Calculated properties

Within revTPSS, Ba₃GeS₅ in No. 62 is found to have a unit-cell edge length a of 12.027 Å, a b-axis lattice constant of 9.610 Å and a lattice constant c of 8.600 Å. As measured, Ba3GeS5 (Pnma) has a = 12.053, b = 9.55, c = 8.598 Å (296 K, diffraction, on the paper's own axes). Within r2SCAN+rVV10, fluorite-type SrCl2 in Fm-3m (remark: of the electrons alone, at long wavelengths) is found to have an optical index n of 1.68 and a Δn of 0.000. Experiment gives SrCl2 (Fm-3m) a refractive index of 1.65 (at 589 nm). Within BEEF-vdW, anosovite-type tantalum(V) nitride is found to have an E_f of -1.0 eV per atom. Measurements on it find a formation enthalpy of -849.8 kJ/mol (powder, high-temperature oxide melt drop solution calorimetry). K₄Nb₂S₁₁ in No. 29 was studied in vdW-DF3-opt2, where its E_f equals -1.0 eV per atom. thorium dioxide (ThO₂) in No. 225 was studied in revTPSS, where its volume per atom equals 15 Å^3/atom. Measurements on it find a volume of 14.57 Å³/atom (diffraction). alpha-chromia was studied in RPBE, where its high-frequency relative permittivity equals 9.22. In the lab, it shows an electronic permittivity of 6.5 (from n squared). Sm₄GaSbS₉ in No. 41 was studied in PBE+D3, where its volume per atom equals 22 Å^3/atom. In experiments on it, the volume is 22.52 Å³/atom (293 K, diffraction). chalcopyrite AgFeSe₂ was studied in HSEsol, where its spin magnetic moment μS on the iron atom equals 3.68 μ_B. Within GGA-PBEsol, rock-salt EuS in Fm-3m is found to have a C33 of 164 GPa, a C44 of 30.1 GPa and a C66 of 30.1 GPa. When it is measured, the C44 is 27.3 GPa (NaCl type, single crystal). Within GGA-PBE, delta-molybdenum mononitride in No. 186 is found to have a unit-cell edge length a of 5.746 Å and a lattice constant c of 5.664 Å. In the lab, MoN (P63mc) shows a = 5.725, c = 5.608 Å (hexagonal, superstructure cell with doubled axes). Within HSE, indium antimonide-I is found to have a TO phonon frequency at Γ of 177 cm^-1. As measured, it has a zone-centre TO phonon of 22.3 meV (zincblende). M'-yttrium tantalate was studied in r2SCANh, where its calculated Eg (direct) equals 5.90 eV. In experiments on YTaO4 (C2/c), the optical gap is 5.0 eV (single crystal, absorption edge from Tauc plots of polarized transmittance).